[PBEsol+D3(BJ)] C14H12N2O4 [#2] (remark: doubtful): mh* (harmonic average over directions) = 5.326 m0
[MS2] ordered Hf0.5Zr0.5N [#59]: electronic DOS in a window of about ±0.2 eV centered on the Fermi energy = 0.302 states/eV per atom
[HISS] Sc3Au2Cu [#164]: atomic volume = 18.9 Å³ per atom
[G0W0+BSE] tetragonal BiOBr [#129], (001) biaxial strain, ε∥ = -4.5%, ε⊥ = 0: reflectance (589 nm) = 21.04 %, refractive index at 589 nm = 2.695 [observed: BiOBr (layered BiOBr, P4/nmm): refractive index 2.2 (nanostructure, at 1550 nm, in the basal plane, spectral ellipsometry)]
[MACE-MPA-0 (machine-learned potential)] In2B2PAsSb2 [#38]: formation energy = 0.14 eV/atom
[GFN1-xTB (tight binding)] InBi4Se7 [P-3m1], -2% biaxial strain in the (0001) plane: atomic volume = 25.1 Å³ per atom
[DFT-r2SCAN] C15 ZrCo2 [#227], biaxial ε∥ = +1.5%, (001) plane (remark: without LO-TO splitting): ω_max(Γ) = 293 cm^-1
[MACE-MPA-0 (machine-learned potential)] Sc3InO [#221]: atomic volume = 18.0 Å³ per atom
[PBEsol+DMFT] Ru2Cu7Al3 [#119], biaxial ε∥ = +1%, (001) plane: largest long-lived d-shell local moment in the paramagnetic state = 0.288 Bohr magnetons, maximum instantaneous local moment of a d shell = 1.450 Bohr magnetons, quasi-particle mass in units of the bare band mass = 1.207
[MACE-MPA-0 (machine-learned potential)] In3BNAs3 [#160]: formation energy = 0.52 eV/atom
[DFT-HSE06] VMo3B4 [#36], Cmc21 configuration, 50% heteroatomic pairs: calculated Eg = 0.00 eV
[DFT-r2SCAN] Ru4Co4Si3Ge [#6]: net magnetic moment μ = 0.43 μ_B/atom
[DFT-r2SCAN] Fe4Ir2GaSn [#115]: transverse sound velocity vt of the polycrystalline aggregate = 2.011 km s⁻¹, ΘD (elastic) = 282.0 K
[WC] In2Al3PAs4 [#44]: formation energy = -0.37 eV/atom
[DFT (LDA)] UPd2Si2 [#139], biaxial ε∥ = +3.6%, (001) plane: net magnetic moment μ = 0.00 μ_B/atom
[WC] MnCo2 [#227]: calculated Eg = 0.00 eV
[DFT-r2SCAN] Al7P2As3Bi2 [R3m], +1.6% biaxial strain in the (0001) plane, other dimensions held: strain energy Es = 6.022 meV atom⁻¹, average in-plane stress (tensile positive) = 2.428 GPa
[DFT-HSE06] Fr2AsOF5 [#107], P = 6 GPa (remark: doubtful: two programs disagree under PBEsol): shortest As–neighbor distance in the first coordination shell = 1.646 angstrom
[RS-DDH] Ca2ScBiO6 [#225]: calculated lowest direct band-gap energy E_dir = 4.627 eV
[MACE-MPA-0 (machine-learned potential)] Pt2CoNiGe2 [#115]: elastic constant C11 = 219.4 GPa, elastic constant C12 = 158.0 GPa, elastic constant C13 = 154.4 GPa, elastic constant C33 = 262.1 GPa, elastic constant C44 = -54.27 GPa
[HSE06+D3] C7H8N4S [#4]: calculated Eg = 3.68 eV
[DFT-HSE06] GaAlSTeSe [P1], -1.5% biaxial strain in the (100) plane, other dimensions held: calculated lowest direct band-gap energy E_dir = 2.873 eV, median optical transition energy = 6.087 eV
[DFT-PBEsol] Nb3WCo2Si4 [#5]: bulk modulus = 235 GPa
[GAM] AuInGeS4 [#82]: atomic volume = 26.0 Å³ per atom